Computed values

| compound | symmetry | system | observed | method | remark | result |
|---|---|---|---|---|---|---|
| cubic CsPbBr₃ | #221 | under uniaxial strain of -1% in the [110] direction | - | PBE | - | energy relative to the unstrained cell 0.202 meV/atom; uniaxial stress, positive in tension -0.145 GPa |
| PbCdGeS₄ | #82 | - | - | PET-MAD-S 1.6 (machine-learned potential) | - | volume 28.4 Å³/atom |
| Cu5ZnP2BiAs | Amm2 | - | - | PBEsol | - | density 7.711 g/cm³; mean distance to the nearest neighbour 2.385 Å; lattice constant a 4.822 Å; lattice constant b 7.991 Å; lattice constant c 8.147 Å; mean distance from the Cu site to its first shell of neighbours 2.395 Å |
| Sc2Ti2O7 | C2/m | +1.5% biaxial strain in the (010) plane | - | PBEsol | doubtful | hole mass (harmonic mean over directions) 1.514 m_e |
| Y₂HfGeO₇ | #8 | under uniaxial strain of +1.6% in the [010] direction | - | GW (G0W0@PBE) | - | calculated band gap 6.14 eV |
| ordered Zr₀.₅Ti₀.₅O₂ | #7 | - | ZrTiO4 (alloy, Pbcn): formation enthalpy = -2024 kJ/mol (298 K, oxide-melt solution calorimetry) | SCAN | doubtful: it includes the strain energy of another functional's geometry | energy of formation -3.62 eV/atom |
| α-cristobalite SiO₂ | - | - | formation enthalpy = -909.5 kJ/mol (α-cristobalite, 298 K) | LDA | - | energy of formation -3.03 eV/atom |
| LuPb2 | I4/mmm | - | - | PET-OMat-S (machine-learned potential) | - | energy of formation -0.14 eV/atom |
| Rb₂ZnSeSO₆ | #166 | - | - | SevenNet-0 (machine-learned potential) | - | volume 15.9 Å³/atom |
| cubic perovskite AgTaO₃ | - | - | - | CHGNet 0.3.0 (machine-learned potential) | without LO-TO splitting | top optical phonon 518 cm-1 |
| rhombohedral BaTiO₃ | #160 | biaxially strained by -3% in the (0001) plane | unstrained BaTiO3 (R3m): volume = 12.84 Å³/atom (diffraction) | PET-OMAD-S (machine-learned potential) | - | volume 12.2 Å³/atom |
| D023 Pd₃Tl | - | biaxially strained by +1% in the (110) plane | - | LDA | - | calculated band gap 0.00 eV |
| Ba₂SrPbO | #123 | under biaxial strain of +3.6% in the (001) plane, other dimensions fixed | - | PBEsol | doubtful | energy relative to the unstrained cell 20.07 meV/atom |
| SrCaHfTaO₆ | #82 | - | - | PBEsol | - | density of states within about 0.2 eV of the Fermi level 0.238 states/eV per atom |
| CoCl₂ | - | 2D sheet, uniaxial Δa/a_0 = +1%, with a the shortest lattice vector | - | PBE | - | net moment 1.00 μB/atom |
| L11 CoPt | - | opposite spins on successive (112̄0) layers | CoPt (L1_0, P4/mmm): saturation moment per atom = 0.95 μB (sample only partially ordered, neutron diffraction) | PBE | - | net moment 0.00 μB/atom |
| ordered Sn₀.₅GeSi₁.₅N₄ | #6 | under biaxial strain of +2.4% in the (010) plane, other dimensions fixed | - | r2SCAN | - | static permittivity 9.5 |
| ordered Ga₀.₅Al₀.₅Sb | #8 | - | - | LDA | - | lattice constant a 15.99 Å; lattice constant b 4.300 Å; lattice constant c 10.26 Å; density 4.994 g/cm³; mean distance to the nearest neighbour 2.630 Å; β of the conventional cell 105.9 ° |
| ordered PbZr₀.₅Ti₀.₅O₃ | #123 | - | - | MACE-MPA-0 (machine-learned potential) | without LO-TO splitting | top optical phonon 716 cm-1 |
| ordered YSc₀.₅In₀.₅N₂ | #10 | biaxially strained by -2.4% in the (001) plane | - | LDA | - | mean electron mass 0.23 m_e |
| NiSi2 | Fm-3m | +0.75% shear strain between [001] and [110] | - | LDA | - | density of states within about 0.2 eV of the Fermi level 0.289 states/eV per atom; mean Fermi velocity 6.573 10⁵ m/s; energy relative to the unstrained cell 0.171 meV/atom; shear stress 0.616 GPa |
| Li₂MnF₆ | #162 | - | - | r2SCAN | - | net moment 0.33 μB/atom |
| BiScO₃ | #160 | - | - | PBE | - | density 6.654 g/cm³; mean distance to the nearest neighbour 2.063 Å; lattice constant a 5.882 Å; lattice constant c 7.544 Å; mean distance from the Sc site to its 6 nearest neighbours 2.139 Å |
| Sc₄In₃N₇ | #12 | - | - | PET-OMat-S (machine-learned potential) | - | energy of formation -0.99 eV/atom |
| Rb₂PdAgF₆ | #139 | - | - | PW91 | - | volume 17.2 Å³/atom |
| ordered Ga₀.₇₅Al₀.₂₅N | #8 | under uniaxial strain of +1.5% in the [001] direction | Ga0.75Al0.25N (alloy, P63mc): band gap = 3.95 eV (film, 106 nm, 300 K, spectroscopic ellipsometry) | HSE06@PBE | - | calculated smallest direct gap 3.640 eV |
| rocksalt HfN | #225 | - | - | rSCAN | - | density of states within about 0.2 eV of the Fermi level 0.298 states/eV per atom; mean Fermi velocity 11.20 10⁵ m/s |
| MgZn₂O₃ | #164 | under biaxial strain of +4.5% in the (0001) plane, other dimensions fixed | MgZn2O3 (alloy, P63mc): band gap = 3.99 eV (film, optical transmission) | HSE06@PBE | - | calculated band gap 3.19 eV |
| L12-ordered PdFe₃ | - | - | - | PBEsol | without LO-TO splitting | top optical phonon 291 cm-1 |
| ordered PbHf₀.₅Ti₀.₅O₃ | #25 | biaxially strained by +1% in the (001) plane | - | PBEsol | - | energy relative to the unstrained cell 1.886 meV/atom; mean in-plane stress, positive in tension 2.248 GPa |
| MnFeAs | #189 | - | MnFeAs (P4/nmm): ordered moment = 3.6 μB (for Mn, neutron diffraction) | r2SCAN | - | largest spin moment on one atom 3.486 μB |
| ordered Ba₀.₅Sr₀.₅ZrO₃ | #225 | - | - | HSE06@PBE | - | calculated smallest direct gap 5.198 eV |